First-principles data

[r²SCAN+rVV10] alpha-ZrNCl in Pmmn (remark: without LO-TO splitting): maximum zone-center phonon frequency (no LO-TO splitting) = 660 cm⁻¹ [measured: ZrNCl (R-3m): highest zone-centre phonon = 601 cm⁻¹ (Raman scattering)]
[r²SCAN] K2PbO3 in Cmc2_1, no. 36 (remark: without LO-TO splitting): maximum zone-center phonon frequency (no LO-TO splitting) = 594 cm⁻¹
[r²SCAN] CaBr2 in Pnma, no. 62 (remark: without LO-TO splitting): maximum zone-center phonon frequency (no LO-TO splitting) = 206 cm⁻¹
[r²SCAN+rVV10] wurtzstannite Cu2CdGeS4 (remark: without LO-TO splitting): maximum zone-center phonon frequency (no LO-TO splitting) = 394 cm⁻¹ [measured: highest zone-centre phonon = 388 cm⁻¹ (powder, 295 K, micro-Raman)]